Calculated properties

When ZrTi₂C (Cmmm) is calculated with PET-OMat-S (machine-learned potential) (remark: without LO-TO splitting), the highest zone-center phonon is 617 cm-1.
When Ca2In3Cu2 (C2/m) is calculated with PET-OMat-S (machine-learned potential) (remark: without LO-TO splitting), the highest zone-center phonon is 171 cm-1.
We ran DFT (PBEsol) on Cd₃HgS₂Se₂ (R3m) (remark: without LO-TO splitting) and found that its highest zone-center phonon is 285 cm-1.
We ran DFT (PBEsol) on MgY3Ga2 (P4/mmm) (remark: without LO-TO splitting) and found that its highest zone-center phonon is 229 cm-1.
We ran HSE06 hybrid DFT on Nb4Al3Mo2 (P-3m1) (remark: without LO-TO splitting) and found that its highest zone-center phonon is 324 cm-1.
We ran PET-OMat-S (machine-learned potential) on NaRhS2 (R-3m) (remark: without LO-TO splitting) and found that its highest zone-center phonon is 318 cm-1.
When Nb₂TaMo (Fm-3m) is calculated with DFT (PBEsol) (remark: without LO-TO splitting), the highest zone-center phonon is 232 cm-1.
We ran DFT (PBEsol) on Ba₂MgUO₆ (Fm-3m) (remark: without LO-TO splitting) and found that its highest zone-center phonon is 748 cm-1. Experiment gives it a highest zone-centre phonon of 753 cm⁻¹ (powder, Raman).
When K2TaNbO6 (Cm) (-1% uniaxial strain along [001]) is calculated with DFT (PBEsol) (remark: without LO-TO splitting), the highest zone-center phonon is 845 cm-1.
When PuAl₂ (Fd-3m) is calculated with DFT-LDA (remark: not the ground state; without LO-TO splitting), the highest zone-center phonon is 437 cm-1.
When HfTa2C (Cmmm) is calculated with SG4 (remark: without LO-TO splitting), the highest zone-center phonon is 767 cm-1.
When MnFe14Si (Cmmm) is calculated with PET-OMat-S (machine-learned potential) (remark: without LO-TO splitting), the highest zone-center phonon is 347 cm-1.
When UCo2Ge2 (I4/mmm) (+1.6% biaxial strain in the (001) plane) is calculated with DFT (PBEsol) (remark: without LO-TO splitting), the highest zone-center phonon is 299 cm-1.
When L12 YPt3 (Pm-3m) is calculated with r2SCAN meta-GGA (remark: without LO-TO splitting), the highest zone-center phonon is 197 cm-1.
When Mg₄SSeTe₂ (C2/m) is calculated with SevenNet-0 (machine-learned potential) (remark: without LO-TO splitting), the highest zone-center phonon is 253 cm-1.
We ran MACE-MPA-0+D3(BJ) (machine-learned potential) on Ba3Ga3Si2SbO14 (P321) (remark: without LO-TO splitting) and found that its highest zone-center phonon is 943 cm-1.
We ran SevenNet-0 (machine-learned potential) on La₄PS₇ (P-4m2) (remark: without LO-TO splitting) and found that its highest zone-center phonon is 242 cm-1.
We ran DFT (PBEsol) on MgCdHg2Se4 (Pmm2) (remark: without LO-TO splitting) and found that its highest zone-center phonon is 277 cm-1.
We ran SevenNet-l3i5 (machine-learned potential) on Ga₂GeSe₅ (Cmcm) (remark: without LO-TO splitting) and found that its highest zone-center phonon is 266 cm-1.
We ran DFT (PBEsol) on LiTaPtZn (F-43m) (remark: without LO-TO splitting) and found that its highest zone-center phonon is 423 cm-1.
When Co₃B (I-42m) is calculated with MACE-MPA-0 (machine-learned potential) (remark: without LO-TO splitting), the highest zone-center phonon is 525 cm-1.
When Ru₂Co₄Cu (R3m) is calculated with MACE-MPA-0 (machine-learned potential) (remark: without LO-TO splitting), the highest zone-center phonon is 234 cm-1.
When Ag₂FeCuBi₂O₈ (P-4) is calculated with r2SCAN meta-GGA (remark: without LO-TO splitting), the highest zone-center phonon is 587 cm-1.
We ran DFT (PBEsol) on ZrVCu₂Sn₄ (P4mm) (remark: without LO-TO splitting) and found that its highest zone-center phonon is 214 cm-1.
When Ga₅PAs₃Sb (Imm2) is calculated with DFT (PBEsol) (remark: without LO-TO splitting), the highest zone-center phonon is 339 cm-1.
We ran SevenNet-0 (machine-learned potential) on ScSiO (R-3m) (remark: without LO-TO splitting) and found that its highest zone-center phonon is 460 cm-1.
When ZrGeSeTe₃ (Cmc2₁) is calculated with PET-OMat-S+D3(BJ) (machine-learned potential) (remark: without LO-TO splitting), the highest zone-center phonon is 244 cm-1.
When NiTa2H12 (P-1) is calculated with rVV10 (remark: without LO-TO splitting), the highest zone-center phonon is 1778 cm-1.
When Mg₅AgIn (P4/mmm) is calculated with DFT (PBEsol) (remark: without LO-TO splitting), the highest zone-center phonon is 261 cm-1.
When Mg₂HfPb (P4/mmm) is calculated with HSEsol (remark: without LO-TO splitting), the highest zone-center phonon is 270 cm-1.
When RuPt3Ni4Ge4 (P3m1) is calculated with PET-OMat-S (machine-learned potential) (remark: doubtful: it relaxed to a cell whose proportions differ from the given one's by over 8%; without LO-TO splitting), the highest zone-center phonon is 290 cm-1.
When LaCu2Ga (R-3m) is calculated with PET-OMat-S (machine-learned potential) (remark: without LO-TO splitting), the highest zone-center phonon is 208 cm-1.